Crystal; Symmetry; System; experimental value; Theory; Result
ZnAl2O4; Cmcm, No. 63; -; -; evGW0@r2SCAN; computed smallest direct gap 6.718 eV
GeSb2Te4; -; sheet; -; HSE06@PBE; computed smallest direct gap 0.796 eV
C4H5NO3; P212121; at 4 GPa; -; r2SCANh; computed smallest direct gap 5.381 eV
InGa4AlSb6; Pmm2, No. 25; -; -; DFT-HSE06; "computed smallest direct gap 0.851 eV; median energy of the optical transitions 3.979 eV"
BeHgCdS3; Imm2; on the lattice of BeHgZnS3; -; DFT-HSE06; "computed smallest direct gap 2.174 eV; median energy of the optical transitions 7.217 eV"
PbSrTi2O6; P4/mmm, No. 123; under 6 GPa pressure; -; DFT-HSE06; computed smallest direct gap 3.375 eV
HfZrMo4O16; Pm, No. 6; +1.6% biaxial strain parallel to (001); -; DFT-HSE06; computed smallest direct gap 4.871 eV
PbBi2S4; R-3m, No. 166; -2% biaxial strain parallel to (0001); -; rev-vdW-DF2; computed smallest direct gap 0.783 eV
Ba2ZnSeO6; Fm-3m, No. 225; -; -; DFT-HSE06; "computed smallest direct gap 1.222 eV; median energy of the optical transitions 9.861 eV"
MgTe; P63/mmc; at 4 GPa; MgTe (F-43m) at ambient pressure: band gap 3.6 eV; DFT-HSE06; "computed smallest direct gap 1.357 eV; median energy of the optical transitions 5.937 eV"
BaSrIn4O8; Pm, No. 6; -; -; GLLB-SC; computed smallest direct gap 4.412 eV
LiBrI6; R-3m; -; -; DD-RSH-CAM; computed smallest direct gap 2.249 eV
Pb3Cd2Sn3S8; Cm; -; -; DFT-r2SCAN; computed smallest direct gap 0.425 eV
K2LiAlH6; Fm-3m, No. 225; -; -; DSH; "computed smallest direct gap 5.170 eV; median energy of the optical transitions 8.999 eV"
Sc3AlO6; R3, No. 146; under 9 GPa pressure; -; B3LYP; computed smallest direct gap 6.688 eV
cooperite (PtS); -; -1.5% biaxial strain parallel to (001); unstrained PtS (P42/mmc): optical gap 0.8 eV (300 K, direct); WC; computed smallest direct gap 0.354 eV
InN; R3m, No. 160; -; InN (wurtzite, P63mc): band gap 0.7 eV (298 K, approximate); DFT-HSE06; computed smallest direct gap 0.548 eV
CdBe7S5Se3; P3m1, No. 156; -; -; r2SCAN0; computed smallest direct gap 3.898 eV
Pb2LiCuS2F2; P-4m2, No. 115; -3.6% biaxial strain parallel to (001); -; DFT-HSE06; "computed smallest direct gap 2.491 eV; hole mass (harmonic mean over directions) 0.767 m_e; energy relative to the unstrained cell 16.65 meV/atom; mean in-plane stress, positive in tension -4.045 GPa"
SnBrI; Pnma, No. 62; -; -; LAK; computed smallest direct gap 2.866 eV
AuSb3O6; P2/m; at 15 GPa; -; r2SCANh; computed smallest direct gap 1.572 eV
C4H6N4O4; R-3, No. 148; under 4 GPa pressure; -; DFT (LDA); computed smallest direct gap 2.666 eV
ordered Zr0.75Ti0.25O2; P-43m, No. 215; under 7.5 GPa pressure; -; TM; computed smallest direct gap 3.558 eV
K2Li4LuScSb4; C2/m, No. 12; -; -; DFT-r2SCAN; computed smallest direct gap 0.673 eV